Calculated properties

CdI2-type HfSe2, +1.5% (0001) biaxial strain
functional: HSE06+D3(BJ)
theoretical lowest direct bandgap: 2.153 eV
expt.: unstrained HfSe2 (1T, P-3m1): smallest direct gap = 2.02 eV (reflectivity)

Au1 Cs2 I1 (Fm-3m)
functional: HSE06
theoretical lowest direct bandgap: 3.660 eV

Ca1 Mg1 O5 Zn3 (Imm2)
functional: DD-r2SCANH
theoretical lowest direct bandgap: 4.322 eV

LuAg2GaS4 (I-4)
functional: HSE06
theoretical lowest direct bandgap: 2.849 eV

Ge1 S3 Se7 Zr4 (P3m1), using the HfZr4S3Se7 cell parameters
functional: HSE12s
theoretical lowest direct bandgap: 1.112 eV

Al1 In1 N4 Sc2 (P4mm)
functional: M06-SX
theoretical lowest direct bandgap: 1.807 eV

Ga3 N8 Sc5 (P4mm), using the Sc5Al3N8 cell parameters
functional: HSE06
theoretical lowest direct bandgap: 1.378 eV

Al2 As2 B1 P1 (P3m1), under 12 GPa pressure
functional: mBJ
theoretical lowest direct bandgap: 1.201 eV

As1 Ga1 Na1 (C2/m), under 3 GPa pressure
functional: PBEsol
theoretical lowest direct bandgap: 0.559 eV

ZrSSe (P21/m)
functional: r2SCAN+rVV10
theoretical lowest direct bandgap: 1.080 eV

Ga2 Na2 O1 Se3 (C2), +1% [010] uniaxial strain, lateral dimensions fixed
functional: HISS+SOC
theoretical lowest direct bandgap: 3.411 eV

S4 Ta1 Tl3 (I-43m)
functional: EV93
theoretical lowest direct bandgap: 3.045 eV
expt.: band gap = 2.6 eV